DFT results

Crystal, Space group, Method, Heat of formation [eV/atom], experiment
NbMnSi, P-62m, r²SCAN, -0.6, -
hexagonal lanthanum oxysulfide, -, r²SCAN, -3.5, "formation enthalpy -1724 kJ/mol, or -3.573 eV/atom (powder, average of compiled experimental values)"